Calculated properties

1. SrAlPt2Sn (I-4m2): PET-MAD-S 1.6 (machine-learned potential) enthalpy of formation -0.9 eV per atom
2. Zn2Hg4Se5Te (P3m1), +1% equibiaxial strain in (10-10): DFT-PBEsol calculated band-gap energy 0.0 eV
3. Ta2RhPd (P4/mmm): DFT-HSE06 elastic stiffness coefficient c13 150.4 GPa, elastic stiffness coefficient c33 412.5 GPa, elastic stiffness coefficient c44 117.9 GPa, Hill-averaged Poisson ratio 0.336, polycrystalline longitudinal elastic wave velocity v_l 4.857 km s⁻¹, transverse acoustic velocity v_T in polycrystalline form 2.413 km s⁻¹
4. GeSiC (P3m1), P = 3 GPa: DFT-r2SCAN V/N 14 Å³/atom
5. Ti3S2Se4 (P3m1): r2SCAN+rVV10 electronic DOS in a window of about ±0.2 eV centered on the Fermi energy 0.208 states/eV per atom, VRH shear modulus G 25.69 GPa, Hill Young's modulus E_H 62.81 GPa, elastic stiffness coefficient c11 125.2 GPa, elastic stiffness coefficient c12 27.76 GPa, elastic stiffness coefficient c13 12.13 GPa
6. wurtzite GaN (P63mc), +2.4% uniaxial strain along [1-100]: DFT-HSE06 calculated E_g (direct) 3.038 eV [experiment: unstrained GaN (P63mc): band gap 3.39 eV (300 K)]
7. RhNi4Al5 (P4/mmm): DFT-r2SCAN electronic DOS in a window of about ±0.2 eV centered on the Fermi energy 0.374 states/eV per atom
8. ScBiO2I2 (P4mm): SevenNet-l3i5+D3(BJ) (machine-learned potential) bulk elastic modulus 36 GPa
9. Li6S2Se (I4/mmm), +1.5% (001) biaxial strain, out-of-plane dimension fixed: MN12-SX calculated E_g (direct) 4.199 eV
10. Au7Sn (Fm-3m): HSE12 lowest zone-center optical phonon frequency (negative if imaginary) 35.11 cm⁻¹
11. In2Te (R-3m), P = 2 GPa: MACE-MPA-0 (machine-learned potential) lowest zone-center optical phonon frequency (negative if imaginary) 46.37 cm⁻¹
12. Ca2LaTaO6 (R-3): SevenNet-0 (machine-learned potential) VRH shear modulus G 53.15 GPa, Hill Young's modulus E_H 138.4 GPa, elastic stiffness coefficient c11 214.3 GPa, elastic stiffness coefficient c12 101.4 GPa, elastic stiffness coefficient c13 65.73 GPa, elastic stiffness coefficient c33 170.8 GPa
13. Rb3ScCl6 (R-3): DFT-PBEsol V/N 32 Å³/atom [experiment: Rb3ScCl6 (Fm-3m): volume 30.52 Å³/atom (293 K, diffraction)]
14. HfTe (I41md), sheared by +4.5% between the [110] and [001] axes: DFT-HSE06 total energy per atom referenced to zero strain 7.708 meV atom⁻¹, shearing stress 2.535 GPa
15. SrCa3Cu (Pm-3m): DFT-PBEsol enthalpy of formation 0.0 eV per atom
16. anatase TiO2 (I41/amd), +1.5% uniaxial strain along [100]: PBEsol+U (remark: without LO-TO splitting) highest phonon wavenumber at q = 0 (without LO–TO splitting) 640 cm⁻¹ [experiment: unstrained TiO2 (anatase, I41/amd): highest zone-centre phonon 639 cm⁻¹ (powder, Raman)]
17. orthorhombic CsPbBr3 (Pnma), +1.6% uniaxial strain along [010]: DFT-r2SCAN V/N 39 Å³/atom [experiment: unstrained CsPbBr3 (Pnma): volume 39.83 Å³/atom (diffraction)]
18. BaCaF4 (Cmcm): DFT-PBEsol (remark: without LO-TO splitting) highest phonon wavenumber at q = 0 (without LO–TO splitting) 517 cm⁻¹
19. RbNa2CuO2 (I4/mmm): DFT-r2SCAN (remark: doubtful) orientationally averaged effective hole mass (harmonic average) 2.711 m0
20. Ba2GaSbO6 (Fm-3m): MACE-MPA-0+D3(BJ) (machine-learned potential) (remark: without LO-TO splitting) highest phonon wavenumber at q = 0 (without LO–TO splitting) 692 cm⁻¹
21. Ti2N2O (I4/mmm): DFT-PBEsol (remark: without LO-TO splitting) highest phonon wavenumber at q = 0 (without LO–TO splitting) 769 cm⁻¹
22. Ta4WMoPt2 (Amm2): PBEsol+DMFT largest paramagnetic-state d-shell local moment at long times 0.000 μ_B, max. d-shell μ_inst 1.675 μ_B, quasiparticle mass enhancement 1/Z 1.009
23. Cs2CuAuI6 (I4/mmm): DFT-r2SCAN V/N 41 Å³/atom
24. NbWAsP (Imm2): PET-OMat-S (machine-learned potential) enthalpy of formation -0.5 eV per atom
25. Ca3CoC4 (C2/m), -1% biaxial strain in the (100) plane: DFT-r2SCAN calculated band-gap energy 0.0 eV
26. RbNiH (Cmcm): DFT-HSE06 (remark: doubtful: the cells may be in different spin or electronic states, so their differences needn't come from the stated change; without LO-TO splitting) highest phonon wavenumber at q = 0 (without LO–TO splitting) 1417 cm⁻¹
27. W2SeSTe2 (Pm): r2SCAN+rVV10 ρ 9.028 g/cm³, average nearest-neighbor distance 2.538 Å, lattice parameter a 5.857 Å, length of lattice vector b 3.383 Å, lattice constant c 13.75 Å, interaxial angle β in the conventional cell 97.72 degrees
28. ScTi5 (P-62m): PET-MAD-S 1.6 (machine-learned potential) (remark: without LO-TO splitting) highest phonon wavenumber at q = 0 (without LO–TO splitting) 250 cm⁻¹
29. CsCl-type CsI (Pm-3m): DFT-HSE06 calculated E_g (direct) 4.875 eV [experiment: band gap 6.2 eV]
30. Al8P4As3Sb (P3m1), -2.25% axial strain in the [11-20] direction: DFT-HSE06 calculated band-gap energy 0.6 eV
31. RbNaZn2As2 (P-3m1): DFT-PBEsol (remark: without LO-TO splitting) highest phonon wavenumber at q = 0 (without LO–TO splitting) 247 cm⁻¹
32. MgIn2 (R32): DFT-HSE06 (remark: doubtful) electronic DOS in a window of about ±0.2 eV centered on the Fermi energy 0.423 states/eV per atom